PBEsol run on ordered CdS₀.₇₅Se₀.₂₅ in I4/mmm, no. 139 finished: density of states within about 0.2 eV of the Fermi level = 0.166 states/eV per atom
r2SCAN+D3(BJ) run on α-quartz germania in P3₁21, no. 152, +3% biaxial strain in the (0001) plane finished: energy relative to the unstrained cell = 5.442 meV/atom, mean in-plane stress, positive in tension = 2.090 GPa
PBEsol run on AcLu₃O₆ in Cm, no. 8 finished: transverse speed of sound in a polycrystal = 2.214 km/s, elastic Debye temperature = 307.7 K
LDA (VWN) run on LuTaN2 in P63/mmc finished: density of states within about 0.2 eV of the Fermi level = 0.020 states/eV per atom
SevenNet-0+D3(BJ) (machine-learned potential) run on Sr2TaNbF14 in Pm finished: volume = 13.5 Å³ per atom
r2SCAN run on SrHOBr in P6₃mc, no. 186 finished: lattice constant a = 4.193 Å, lattice constant c = 10.59 Å, density = 3.801 g/cm³, mean distance to the nearest neighbour = 1.840 Å
optB88-vdW run on silver cyanide (AgCN) in P6mm, no. 183 (remark: doubtful: it relaxed to a cell whose proportions differ from the given one's by over 8%; without LO-TO splitting) finished: top optical phonon = 2207 cm⁻¹ [measured: AgCN (R3m): highest zone-centre phonon 2164 cm⁻¹ (powder, infrared spectroscopy)]
PET-OMAD-S (machine-learned potential) run on bismuth oxyselenide (Bi₂O₂Se) in I4/mmm, no. 139, at 10 GPa finished: volume = 16.5 Å³ per atom [measured: Bi2O2Se (I4/mmm) at ambient pressure: volume 18.49 Å³/atom (diffraction)]
PET-OMat-S (machine-learned potential) run on InAl2NAs2 in Imm2, -2.25% biaxial strain in the (100) plane finished: volume = 19.6 Å³ per atom
PBEsol run on Cu₂ZnI₄ in P4̄2m, no. 111 finished: mean electronic relative permittivity = 5.910, long-wavelength refractive index (mean over directions) = 2.431
PBEsol run on Hf₂ZrCN in R3m, no. 160 finished: lowest optical phonon at the zone centre (negative if imaginary) = 96.74 cm⁻¹
PBEsol run on GeSi₅C₆ in C222, no. 21 finished: bulk modulus = 215 GPa
r2SCAN run on BaHgZn2Ga in Imm2, at 2 GPa finished: density of states within about 0.2 eV of the Fermi level = 0.508 states/eV per atom
r2SCAN run on Cd₂SnSiBi₄ in I4̄2m, no. 121 finished: lowest optical phonon at the zone centre (negative if imaginary) = 13.77 cm⁻¹
PBEsol run on Pd5ZnSe in P4/mmm finished: lowest optical phonon at the zone centre (negative if imaginary) = 87.38 cm⁻¹
r2SCAN run on NaScW₂O₈ in I4̄, no. 82 finished: energy of formation = -2.64 eV per atom